When BiScSb2Te6 [R3m] is calculated with r²SCAN+D3(BJ), the V/N is 33 Å³ per atom.
When orthorhombic O6 Pb2 Sn1 Ti1 [#25] ((010)-plane biaxial strain: +1.5%) is calculated with MACE-MPA-0 (machine-learned potential), the V/N is 14 Å³ per atom.
We ran DFT (PBEsol) on HgPbTe2 [P4/mmm] and found that its V/N is 30 Å³ per atom.
When hexagonal Cs3 Cu1 O1 [#194] (under uniaxial strain of -1% in the [1-100] direction) is calculated with PBE+D3(BJ), the V/N is 37 Å³ per atom.
We ran DFT (PBE) on Nb2F [Fmmm] and found that its V/N is 16 Å³ per atom.
When gray As (under uniaxial strain of +2.4% in the [1-100] direction) is calculated with SevenNet-l3i5+D3(BJ) (machine-learned potential), the V/N is 21 Å³ per atom. As measured, unstrained As (R-3m) has a volume of 21.30 Å³/atom (4 K, diffraction).
When rhombohedral Co1 Ni1 Pt2 [#160] is calculated with EAM (force field), the V/N is 13 Å³ per atom.
We ran SevenNet-l3i5 (machine-learned potential) on rhombohedral Ge1 Hf1 O6 Zn2 [#146] and found that its V/N is 11 Å³ per atom.
We ran DFT (PBE) on Tl2Te5 [I4/m] and found that its V/N is 38 Å³ per atom.
We ran PET-OMat-S (machine-learned potential) on cubic La1 Mg1 Ni2 S6 [#225] and found that its V/N is 18 Å³ per atom.
We ran DFT (PBEsol) on tetragonal ordered PbS0.5Se0.5 [#123] (under uniaxial strain of +1% in the [001] direction) and found that its V/N is 27 Å³ per atom.
When rhombohedral ordered Si2.5Ge0.5C2 [#160] (pressurized to 7.5 GPa) is calculated with DFT (PBEsol), the V/N is 11 Å³ per atom.
We ran DFT (PBEsol) on Nb2O5 [Cmmm] (+1% uniaxial strain along [001]) and found that its V/N is 14 Å³ per atom. Experiment gives unstrained Nb2O5 (C2/c) a volume of 11.91 Å³/atom (diffraction).
We ran EAM (force field) on orthorhombic Co1 Fe1 Ni1 Pt1 [#47] ((001)-plane biaxial strain: +1.6%) and found that its V/N is 12 Å³ per atom.
When trigonal Cu2 In1 O4 Sc1 [#164] (under uniaxial strain of +2% in the [1-100] direction) is calculated with DFT (PBE), the V/N is 14 Å³ per atom.
When Ag3Cd [Pnnm] is calculated with DFT (PBEsol), the V/N is 17 Å³ per atom.
When hexagonal C1 Ge1 Si2 [#187] (pressurized to 2 GPa) is calculated with rVV10, the V/N is 20 Å³ per atom.
We ran r2SCAN meta-GGA on La2ScAlO6 [P4/mmm] (at 5 GPa) and found that its V/N is 12 Å³ per atom.
We ran PET-MAD-S 1.6 (machine-learned potential) on W3GeSi5 [Fmm2] and found that its V/N is 14 Å³ per atom.
We ran rev-vdW-DF2 on Nb2S3Se [P3m1] and found that its V/N is 20 Å³ per atom.
We ran PET-OMAD-S (machine-learned potential) on monoclinic Ge1 N8 Si4 Sn1 [#6] (under uniaxial strain of -2.4% in the [100] direction) and found that its V/N is 11 Å³ per atom.
When tetragonal ordered Mg0.5Zn0.5Cl2 [#115] (under uniaxial strain of +2% in the [110] direction) is calculated with DFT-LDA, the V/N is 22 Å³ per atom.
When trigonal As2 Ga2 In1 Sb1 [#156] is calculated with PET-OMAD-S (machine-learned potential), the V/N is 26 Å³ per atom.
When tetragonal Cu6 Ga1 Pt1 [#123] ((110)-plane biaxial strain: -1%) is calculated with DFT (PBE), the V/N is 13 Å³ per atom.